First-principles data

CdSiSe$_2$ in P$\bar{6}$m2, no. 187 (-3% uniaxial strain along [0001], other dimensions held) was studied in LDA, where its computed band gap equals 0.0 eV. Within r²SCANh, TiSiC$_2$ in P3m1, no. 156 (at 9 GPa) is found to have a computed band gap of 2.0 eV. Within PBE0, Ag2GaAlO4 in P-3m1 is found to have a computed band gap of 3.2 eV. Within PBEsol, NaAgHgO$_2$ in I4mm, no. 107 is found to have a computed band gap of 0.0 eV. CaFeSi$_2$O$_6$ in C2/c, no. 15 (-2.25% uniaxial strain along [001]) was studied in r2SCAN, where its computed band gap equals 0.0 eV. w-BN in P63mc (+1.5% biaxial strain in the (0001) plane) was studied in PBE, where its computed band gap equals 5.3 eV. When unstrained BN (hexagonal, P63/mmc) is measured, the band gap is 5.8 eV (direct). Hf$_4$ZrN$_5$ in R$\bar{3}$m, no. 166 (-0.5% biaxial strain in the (0001) plane) was studied in PBEsol, where its computed band gap equals 0.0 eV. Cd$_4$Zn$_2$S$_3$Se$_3$ in P3m1, no. 156 (+4.5% shear strain between [11-20] and [0001]) was studied in PBEsol, where its computed band gap equals 0.6 eV. Ti2NiCN2 in P3m1 was studied in r²SCAN+rVV10, where its computed band gap equals 0.0 eV. NaZnAs in P4/nmm, no. 129 (+2.25% biaxial strain in the (001) plane, other dimensions held) was studied in HSE06@PBE, where its computed band gap equals 1.1 eV. Within PBE, YInN2 in P-3m1 is found to have a computed band gap of 0.8 eV. Within LDA, Ga3Al3NP5 in Pmm2 is found to have a computed band gap of 1.1 eV. W$_2$SSe$_3$ in Pmn2$_1$, no. 31 (-2.25% biaxial strain in the (001) plane) was studied in LDA, where its computed band gap equals 0.8 eV. An ultrathin sheet of Bi$_2$Se$_2$Te (-0.8% biaxial strain in its plane) was studied in RPBE+D3, where its computed band gap equals 1.2 eV. defect chalcopyrite ZnGa$_2$Se$_4$ was studied in HSE06@PBE, where its computed band gap equals 2.2 eV. In the lab, it shows a band gap of 2.2 eV (defect chalcopyrite, 298 K, approximate). baddeleyite-type HfO$_2$ was studied in GW (G0W0@PBEsol), where its computed band gap equals 5.7 eV. When HfO2 (P21/c) is measured, the band gap is 5.9 eV. Within HSE06@PBE, tetragonal WO$_3$ in P4/nmm, no. 129 is found to have a computed band gap of 2.2 eV. Experiment gives WO3 (phase not stated) a band gap of 2.8 eV (orthorhombic). KSn3P3 in Pnma was studied in HSE06@PBE, where its computed band gap equals 1.6 eV. Ti₂MoCN₂ in P3̄m1, trigonal (+0.8% uniaxial strain parallel to [11̄00]) was studied in WC, where its computed band gap equals 0.0 eV. Within HSE06@PBE, Cd₂Mg₂SSeTe₂ in Pmm2 is found to have a computed band gap of 1.8 eV. Within WC, 8H-ZnS is found to have a computed band gap of 2.1 eV. Measurements on it find a band gap of 3.83 eV (8H). Ti2PtPdSi4 in Pm was studied in r2SCAN, where its computed band gap equals 0.0 eV. Within PBEsol, ZnVAsO$_6$ in Cm, no. 8 is found to have a computed band gap of 2.2 eV. MnMo$_2$CoGe$_2$ in P3m1, no. 156 was studied in LDA, where its computed band gap equals 0.0 eV.